Formula	Symmetry	System	Method	Remark	WF [eV]	measured
Hf₂CN(101̄0) surface	P3̄m1	11.0 Å film	LDA	-	3.05	-
1T-titanium ditelluride	P3̄m1	isolated sheet, 1 layer	LDA	-	5.05	TiTe2 (1T-CdI2 type, P-3m1): work function = 5.5 eV ((001) face, very-low-energy electron diffraction)
NiH	Fm-3m	(110) surface, 5.3 Å film	GGA-PBE	-	4.57	-
GaThSi(100) surface	I4̄m2	8.3 Å film	r2SCAN+D3(BJ)-ATM	-	3.87	-
NbTaP₂(010) surface	Cm	8.3 Å film	GGA-PBEsol	-	4.71	-
Al₂Ga₂Sr(010) surface	Imm2	8.9 Å film	GGA-PBE	-	3.40	-
TeSe(110) surface	P4/mmm	11.6 Å film	MS2	-	4.91	-
BiSrBa(100) surface	I4/mmm	10.2 Å film	LDA	-	1.32	-
CuO (copper(II) oxide)	P4₂/mmc	(101)-oriented surface, 5.0 Å film	vdW-DF-cx	-	5.69	CuO (C2/c): work function = 5.34 eV (photoemission)
AgAu₄(001) surface	Immm	14.7 Å film	GGA-PBE	-	4.92	-
Sb₂Se₂Te	-	neutral Sb monovacancy (next to 3 Se and 3 Te) in a sheet, under +1.5% of biaxial strain in its plane, 35-atom cell	PBE+D3(BJ)	doubtful	5.22	-
HfC (hafnium monocarbide)	-	thin film exposing the (001) face, about 12 Å thick, with Nb for the outermost Hf	GGA-PBE	-	3.71	-
δ-tungsten mononitride(112̄0) surface	-	7.2 Å film	GGA-PBE	-	4.51	WN (phase not stated): work function = 5 eV
frohbergite (iron ditelluride)	-	(001)-oriented surface, 9.6 Å film	RPBE	doubtful	4.63	-
SnTiZr₂S₅Se₃	-	isolated sheet	GGA-PBEsol	doubtful	5.91	-
B20 cobalt monogermanide(001) surface	P2₁3	11.6 Å film	optB86b-vdW	-	4.70	-
Al₆As₃SbP₂(010) surface	Cm	6.0 Å film	GGA-PBEsol	doubtful	5.03	-
PdCoGeSi(001) surface	P2₁	14.1 Å film	GGA-PBE	-	4.61	-
rhombohedral bismuth(101̄1) surface	-	11.3 Å film	GGA-PBE	doubtful	4.29	Bi (R-3m): work function = 4.22 eV (relatively uncertain value, photoemission)
Mo₃TaSe₈	Cm	isolated sheet, 2 layers	r2SCAN+SOC	-	5.50	-
ScSbSe2Te	R3m	sheet, 3 layers	PBE+D3(BJ)	doubtful	3.81	-
RuCoGaAl	P4mm	(110) surface, 8.4 Å film	RPBE	-	4.64	-
VO₂ (vanadium dioxide)	-	thin film exposing the (100) face, about 9 Å thick, with Se for the outermost O	optB86b-vdW	-	5.33	-
Nb2CN	P-6m2	(11-20) surface, 4.5 Å film	optB88-vdW	-	4.27	-
MgPb	P4/mmm	(110) surface, 10.4 Å film	LDA	-	4.07	-
YSc₂N₃(101̄0) surface	P3̄m1	5.6 Å film	GGA-PBEsol	-	3.77	-
L12 SnPd₃(111) surface	-	11.5 Å film	LDA	-	5.06	-
CuAl2-type In₂Ag(101) surface	-	4.3 Å film	revPBE	-	3.97	-
NiCoSi₄(112̄0) surface	R3̄m	7.5 Å film	r²SCAN	-	5.07	-
PdAs₂ (palladium diarsenide)	I4/mmm	isolated sheet, 5 layers	PBE+D3(BJ)	doubtful	3.99	-
orthorhombic NiGe	Pnma	(010) surface, 7.0 Å film	r²SCAN	-	4.66	-
Ni₂LaP₂(100) surface	I4/mmm	7.9 Å film	GGA-PBEsol	-	3.92	-